Calculated properties

PET-OMAD-S (machine-learned potential) predicts that AlAsIn₂N₂ (I4̄m2) has an elastic stiffness constant C44 of 28.10 GPa, a Poisson's ratio from the Hill-averaged bulk and shear moduli of 0.383, an estimated Vickers hardness (empirical correlation) of 4.262 GPa, a polycrystalline longitudinal elastic wave velocity vl of 5.017 km/s, a speed of sound (shear waves, polycrystal) of 2.185 km/s and an elastic-constant Debye temperature TD of 286.7 K. SevenNet-l3i5 (machine-learned potential) gives CMo₂Si (P6̄m2) an elastic stiffness constant C44 of 78.24 GPa, a Poisson's ratio from the Hill-averaged bulk and shear moduli of 0.314, a polycrystalline longitudinal elastic wave velocity vl of 6.339 km/s, a speed of sound (shear waves, polycrystal) of 3.301 km/s and an elastic-constant Debye temperature TD of 471.0 K. PET-MAD-S 1.6 (machine-learned potential) predicts that C₂SiTi (P4̄m2) has an elastic stiffness constant C44 of 87.27 GPa, a Poisson's ratio from the Hill-averaged bulk and shear moduli of 0.311, a polycrystalline longitudinal elastic wave velocity vl of 9.169 km/s, a speed of sound (shear waves, polycrystal) of 4.801 km/s and an elastic-constant Debye temperature TD of 704.6 K. PET-OMAD-S (machine-learned potential) gives hexagonal close-packed silver an elastic stiffness constant C44 of 35.34 GPa, a Poisson's ratio from the Hill-averaged bulk and shear moduli of 0.341, a polycrystalline longitudinal elastic wave velocity vl of 3.966 km/s, a speed of sound (shear waves, polycrystal) of 1.949 km/s and an elastic-constant Debye temperature TD of 255.2 K. As measured, Ag (Fm-3m) has a longitudinal speed of sound of 3640 m/s and a transverse speed of sound of 1.61 km/s (polycrystal, 295 K). As measured, Ag (fcc, Fm-3m) has a Poisson's ratio of 0.37 and a Debye temperature of 226 K (calorimetric, low-temperature limit). MACE-MPA-0 (machine-learned potential) gives N₂VW (P6̄m2) an elastic stiffness constant C44 of 132.7 GPa, a Poisson's ratio from the Hill-averaged bulk and shear moduli of 0.301, a polycrystalline longitudinal elastic wave velocity vl of 6.813 km/s, a speed of sound (shear waves, polycrystal) of 3.635 km/s and an elastic-constant Debye temperature TD of 574.0 K. GGA-PBEsol gives Pb2SSe (P3m1) an elastic stiffness constant C44 of 35.75 GPa, a Poisson's ratio from the Hill-averaged bulk and shear moduli of 0.253, a polycrystalline longitudinal elastic wave velocity vl of 2.953 km/s, a speed of sound (shear waves, polycrystal) of 1.699 km/s and an elastic-constant Debye temperature TD of 186.3 K. MACE-MPA-0 (machine-learned potential) gives AlCMoW (P3m1) an elastic stiffness constant C44 of 92.00 GPa, a Poisson's ratio from the Hill-averaged bulk and shear moduli of 0.304, a polycrystalline longitudinal elastic wave velocity vl of 5.825 km/s, a speed of sound (shear waves, polycrystal) of 3.088 km/s and an elastic-constant Debye temperature TD of 435.5 K. EAM (force field) predicts that Mo₂PtW (P4/mmm) has an elastic stiffness constant C44 of 54.45 GPa, a Poisson's ratio from the Hill-averaged bulk and shear moduli of 0.399, a polycrystalline longitudinal elastic wave velocity vl of 3.673 km/s, a speed of sound (shear waves, polycrystal) of 1.504 km/s and an elastic-constant Debye temperature TD of 198.1 K. r²SCAN gives rock-salt SnSb (Fm-3m) an elastic stiffness constant C44 of 19.96 GPa, an unscreened plasma energy averaged over polarisation directions of 8.662 eV, a directionally averaged resistivity–mean free path product of 9.902 10⁻¹⁶ Ω m², a Poisson's ratio from the Hill-averaged bulk and shear moduli of 0.274, a polycrystalline longitudinal elastic wave velocity vl of 3.770 km/s and a speed of sound (shear waves, polycrystal) of 2.104 km/s. PET-OMAD-S (machine-learned potential) gives MoTaW₂ (P4/mmm) an elastic stiffness constant C44 of 89.18 GPa, a Poisson's ratio from the Hill-averaged bulk and shear moduli of 0.338, a polycrystalline longitudinal elastic wave velocity vl of 4.786 km/s, a speed of sound (shear waves, polycrystal) of 2.366 km/s and an elastic-constant Debye temperature TD of 313.7 K. GGA-PBEsol predicts that Heusler AlCu₂Ti (at a pressure of 4 GPa) has an elastic stiffness constant C44 of 118.4 GPa, a Poisson's ratio from the Hill-averaged bulk and shear moduli of 0.316, a polycrystalline longitudinal elastic wave velocity vl of 6.302 km/s, a speed of sound (shear waves, polycrystal) of 3.267 km/s and an elastic-constant Debye temperature TD of 464.2 K. GGA-PBEsol gives zinc-blende silicon carbide (at a pressure of 5 GPa) an elastic stiffness constant C44 of 253.5 GPa, a Poisson's ratio from the Hill-averaged bulk and shear moduli of 0.184, a polycrystalline longitudinal elastic wave velocity vl of 12.28 km/s, a speed of sound (shear waves, polycrystal) of 7.636 km/s and an elastic-constant Debye temperature TD of 1159 K. Experimentally, SiC (3C, F-43m) has a Poisson's ratio of 0.17 (298 K, isotropic aggregate average from single-crystal elastic constants). Experimentally, SiC (3C, F-43m) at ambient pressure has a Debye temperature of 1200 K (quoted as acoustic-phonon Debye temperature, approximate). Experimentally, SiC (cubic, F-43m) at ambient pressure has a longitudinal speed of sound of 11.2 km/s. Experimentally, SiC (phase not stated) at ambient pressure has a transverse speed of sound of 7.27 km/s. Experimentally, SiC (β, F-43m) at ambient pressure has a C44 of 256 GPa (single crystal, 298 K).